We ran GFN1-xTB (tight binding) on carborundum (space group Pmma) and found that its volume is 12 Å³/atom. Measurements on SiC (R3m) find a volume of 10.33 Å³/atom (diffraction).
When WMo₃Se₂Te₆ (space group Cm) (-1.5% strain applied along the [010] axis) is calculated with rev-vdW-DF2, the distance from tungsten to the furthest atom in its first coordination sphere is 2.732 Å and the ⟨ε_⊥⟩ is 0.291 %.